According to r²SCAN, AuLaZn (space group P-6m2, no. 187) (remark: without LO-TO splitting) has a top zone-centre optical mode of 163 1/cm.
At the AM05 level, Y3AlC (space group Pm-3m) (remark: doubtful: differences from other cells or methods may come from unequal k-meshes, smearings or other settings; without LO-TO splitting) shows a top zone-centre optical mode of 311 1/cm.
According to r²SCAN, VW2 (space group I4/mmm) (+4.5% shear strain between [001] and [110]) (remark: without LO-TO splitting) has a top zone-centre optical mode of 316 1/cm.
According to GGA-PBEsol, BaO6Ta2 (space group P-31m, no. 162) (ε_biax = -1.5% in the (11-20) plane) (remark: without LO-TO splitting) has a top zone-centre optical mode of 764 1/cm.
According to GGA-PBEsol, CdHg2STe2 (space group P3m1, no. 156) (remark: without LO-TO splitting) has a top zone-centre optical mode of 238 1/cm.
According to HSE, AlCa2O6Ta (space group Fm-3m, no. 225) (remark: without LO-TO splitting) has a top zone-centre optical mode of 936 1/cm.
At the r²SCAN level, EuFeGe3 (space group I4mm, no. 107) (remark: without LO-TO splitting) shows a top zone-centre optical mode of 297 1/cm.
According to HSE, Au2GeLaSi (space group I4mm, no. 107) (remark: without LO-TO splitting) has a top zone-centre optical mode of 359 1/cm.
At the r²SCAN level, HgBe4S5 (space group I-4m2) (-2% uniaxial strain along [110]) (remark: without LO-TO splitting) shows a top zone-centre optical mode of 645 1/cm.
According to r²SCAN, Al3As2Bi5In4 (space group R3m, no. 160) (at the lattice parameters of In4Al3As2Sb5) (remark: without LO-TO splitting) has a top zone-centre optical mode of 362 1/cm.
According to GGA-PBEsol, L12 Ni3Sn (space group Pm-3m) (-1.5% biaxial strain in the (001) plane) (remark: without LO-TO splitting) has a top zone-centre optical mode of 275 1/cm.
At the r²SCAN level, Ba3FeBi2O9 (space group P-3m1) (+4.5% shear strain between [11-20] and [1-100]) (remark: without LO-TO splitting) shows a top zone-centre optical mode of 558 1/cm.
At the GGA-PBEsol level, B2Cu2STe3 (space group C2, no. 5) (remark: without LO-TO splitting) shows a top zone-centre optical mode of 596 1/cm.
According to PET-OMat-S+D3(BJ) (machine-learned potential), S3Zr (space group P21/m, no. 11) (uniaxial [010] strain of +3%, laterally clamped) (remark: without LO-TO splitting) has a top zone-centre optical mode of 518 1/cm. Experiment gives unstrained S3Zr (P21/m) a highest zone-centre phonon of 530 cm⁻¹ (Raman).
At the r²SCAN level, Cd2SnSiP4 (space group I-4) (+2.4% biaxial strain in the (110) plane, other dimensions held) (remark: without LO-TO splitting) shows a top zone-centre optical mode of 430 1/cm.
According to r²SCAN, CuO (space group P42/mmc) (+4.5% biaxial strain in the (100) plane) (remark: without LO-TO splitting) has a top zone-centre optical mode of 471 1/cm. Measurements on unstrained CuO (monoclinic (tenorite), C2/c) find a highest zone-centre phonon of 625 cm⁻¹ (powder, 300 K, Raman spectroscopy).
At the HSE level, TaNbMo6 (space group P4/mmm) (+2% biaxial strain in the (100) plane) (remark: without LO-TO splitting) shows a top zone-centre optical mode of 260 1/cm.
At the MACE-MPA-0 (machine-learned potential) level, NiO3Zr (space group R-3, no. 148) (ε_biax = +1.5% in the (10-10) plane) (remark: without LO-TO splitting) shows a top zone-centre optical mode of 611 1/cm.
According to HSE, AlMnNiRu (space group F-43m, no. 216) (uniaxially strained by +0.75% along [001]) (remark: without LO-TO splitting) has a top zone-centre optical mode of 302 1/cm.
According to PET-MAD-S 1.6 (machine-learned potential), GaIn2N6Sc3 (space group P3m1, no. 156) (remark: without LO-TO splitting) has a top zone-centre optical mode of 667 1/cm.
At the GGA-PBEsol level, Ge2Ru (space group C2/m, no. 12) (remark: without LO-TO splitting) shows a top zone-centre optical mode of 333 1/cm.
According to GGA-PBEsol, AlCu2La (space group R-3m, no. 166) (remark: without LO-TO splitting) has a top zone-centre optical mode of 323 1/cm.
At the GGA-PBEsol level, W3Ge2Si4 (space group C222) (remark: without LO-TO splitting) shows a top zone-centre optical mode of 411 1/cm.
At the PET-OMat-S (machine-learned potential) level, CoSiTa4 (space group I422, no. 97) (remark: without LO-TO splitting) shows a top zone-centre optical mode of 406 1/cm.
At the GGA-PBEsol level, Co7Al (space group Fm-3m) (+1.5% uniaxial strain along [001], other dimensions held) (remark: without LO-TO splitting) shows a top zone-centre optical mode of 378 1/cm.
At the GGA-PBEsol level, Al3InN4 (space group Amm2, no. 38) (remark: without LO-TO splitting) shows a top zone-centre optical mode of 734 1/cm.
At the r²SCAN level, A15 IrTi3 (ε_biax = +2.4% in the (001) plane) (remark: without LO-TO splitting) shows a top zone-centre optical mode of 340 1/cm.
According to r²SCAN, CaMg3 (space group Fm-3m, no. 225) (remark: without LO-TO splitting) has a top zone-centre optical mode of 238 1/cm.
At the GGA-PBEsol level, In2LiSbTe2 (space group I-4m2, no. 119) (ε_biax = -0.75% in the (110) plane) (remark: without LO-TO splitting) shows a top zone-centre optical mode of 343 1/cm.
At the r²SCAN level, As2BeCs2K2 (space group R-3m, no. 166) (remark: without LO-TO splitting) shows a top zone-centre optical mode of 790 1/cm.
According to HSE, Na3PSe4 (space group Pmn21, no. 31) (remark: without LO-TO splitting) has a top zone-centre optical mode of 456 1/cm.
According to r²SCAN, HfSi (space group Cmcm, no. 63) (remark: without LO-TO splitting) has a top zone-centre optical mode of 417 1/cm.